{"formula": "alpha-silicon nitride", "xc": "GFN1-xTB (tight binding)", "calculated VBM–CBM gap [eV]": 4.8, "measured": "optical gap = 5.6 eV (powder, diffuse reflectance edge)"}
{"formula": "open-framework Si (Si24)", "sg": "Cmcm", "case": "-2.25% biaxial strain in the (001) plane", "xc": "SCC-DFTB (tight binding)", "calculated VBM–CBM gap [eV]": 1.7, "measured": "unstrained Si (Cmcm): band gap = 1.29 eV (powder, optical absorption edge)"}
{"formula": "Rb2TaNbO6", "sg": "Pmm2", "xc": "PBEsol", "calculated VBM–CBM gap [eV]": 2.1}
{"formula": "ZrTiSi2", "sg": "Pmn21", "case": "-2.4% biaxial strain in the (001) plane, other dimensions held", "xc": "PBE", "calculated VBM–CBM gap [eV]": 0.0}
{"formula": "magnesium silicon nitride", "sg": "R3m", "xc": "r²SCAN", "calculated VBM–CBM gap [eV]": 2.1, "measured": "MgSiN2 (Pna21): band gap = 5.6 eV (X-ray emission and absorption)"}
{"formula": "lead diselenite", "sg": "P21/c", "xc": "PBE+rVV10L", "calculated VBM–CBM gap [eV]": 3.0}
{"formula": "AlBNP", "sg": "P3m1", "case": "-1% equibiaxial strain in (0001)", "xc": "HSE06@PBE", "calculated VBM–CBM gap [eV]": 1.9}
{"formula": "Li2ZnZrH8", "sg": "P-1", "case": "external pressure of 5 GPa", "xc": "PBE", "calculated VBM–CBM gap [eV]": 1.9}
{"formula": "InAlN2", "sg": "P-6m2", "xc": "r²SCAN0", "calculated VBM–CBM gap [eV]": 2.7, "measured": "Al0.5In0.5N (alloy, wurtzite, P63mc): optical gap = 2.56 eV (film, sputtered on sapphire, degenerate n-type 10^20-10^21 cm-3, Burstein-Moss shifted)"}
{"formula": "GeSiO4", "sg": "P321", "case": "P321 chemical order, 25% hetero-pairs", "xc": "PBEsol", "calculated VBM–CBM gap [eV]": 3.8}
{"formula": "ScVI6", "sg": "P-31m", "xc": "r²SCAN", "calculated VBM–CBM gap [eV]": 0.0}
{"formula": "InAl3P2As2", "sg": "Pmm2", "case": "+3% biaxial strain in the (010) plane, other dimensions held", "xc": "PBE", "calculated VBM–CBM gap [eV]": 1.2}
{"formula": "KCu4In6", "sg": "P-6m2", "case": "on the lattice of KAu4In6", "xc": "PBEsol", "calculated VBM–CBM gap [eV]": 0.0}
{"formula": "ZrTiCo2As2", "sg": "P-4m2", "xc": "GW (G0W0@PBE)", "calculated VBM–CBM gap [eV]": 1.3}
{"formula": "Bi5Sb3", "sg": "R3m", "case": "external pressure of 3 GPa", "xc": "PBE", "calculated VBM–CBM gap [eV]": 0.0}
{"formula": "K2Ca2AsSb", "sg": "P4mm", "xc": "PBEsol", "calculated VBM–CBM gap [eV]": 1.5}
{"formula": "CdZnS2", "sg": "P-4m2", "case": "+0.5% biaxial strain in the (110) plane", "xc": "HSE06@PBE", "calculated VBM–CBM gap [eV]": 2.3}
{"formula": "TaCrN2", "sg": "Imm2", "case": "with the lattice vectors of TaWN2", "xc": "WC", "calculated VBM–CBM gap [eV]": 0.0}
{"formula": "Y3In5N8", "sg": "Cmm2", "xc": "LDA", "calculated VBM–CBM gap [eV]": 1.2}
{"formula": "MnFe", "sg": "P4/mmm", "case": "biaxially strained by -4.5% in the (100) plane, cell otherwise fixed", "xc": "PBE", "remark": "doubtful", "calculated VBM–CBM gap [eV]": 0.0}
{"formula": "Zr2WMoN4", "sg": "Cm", "case": "-1% biaxial strain in the (001) plane", "xc": "r²SCAN", "calculated VBM–CBM gap [eV]": 0.0}
{"formula": "CdCl2-type CoCl2", "sg": "R-3m", "case": "+0.8% uniaxial strain along [11-20]", "xc": "HSE06", "calculated VBM–CBM gap [eV]": 4.2, "measured": "unstrained CoCl2 (R-3m): optical gap = 3.35 eV (single crystal, charge-transfer absorption edge)"}
{"formula": "lithium oxide", "sg": "Pn-3m", "xc": "HSEsol", "calculated VBM–CBM gap [eV]": 4.1, "measured": "Li2O (Fm-3m): band gap = 8.0 eV (single crystal)"}
{"formula": "GeS2", "case": "sheet, +3% uniaxial strain in its plane, at right angles to a shortest lattice vector, other dimensions held", "xc": "HSE06@PBE", "calculated VBM–CBM gap [eV]": 2.2}
{"formula": "CdSc2SnO6", "sg": "P-6m2", "case": "external pressure of 6 GPa", "xc": "r²SCAN+D3(BJ)-ATM", "calculated VBM–CBM gap [eV]": 0.0}
{"formula": "ZrMoRu2N2", "sg": "P4mm", "case": "external pressure of 8 GPa", "xc": "SCAN", "calculated VBM–CBM gap [eV]": 0.0}
{"formula": "Ge2BiSbS5", "sg": "Cm", "case": "-1.5% uniaxial deformation along [001], cell otherwise fixed", "xc": "HSE06@PBE", "calculated VBM–CBM gap [eV]": 0.6}
{"formula": "YScAlN3", "sg": "Imm2", "xc": "r²SCAN", "calculated VBM–CBM gap [eV]": 1.0}
{"formula": "Zn2NBr", "case": "two-dimensional crystal, biaxial in-plane strain ε = -2%", "xc": "PBEsol", "calculated VBM–CBM gap [eV]": 0.6}
{"formula": "half-Heusler lithium zinc phosphide", "xc": "HSE06@PBE", "calculated VBM–CBM gap [eV]": 1.9, "measured": "band gap = 2.04 eV (half-Heusler)"}
{"formula": "TiSnSi2O8", "sg": "Immm", "xc": "PBE+U", "calculated VBM–CBM gap [eV]": 2.5}
{"formula": "Al4PN3", "sg": "P-43m", "case": "with the lattice vectors of Ga4PN3", "xc": "PBE0", "remark": "doubtful: the step to a band edge, which was taken from another method's bands, may not hold here", "calculated VBM–CBM gap [eV]": 1.3}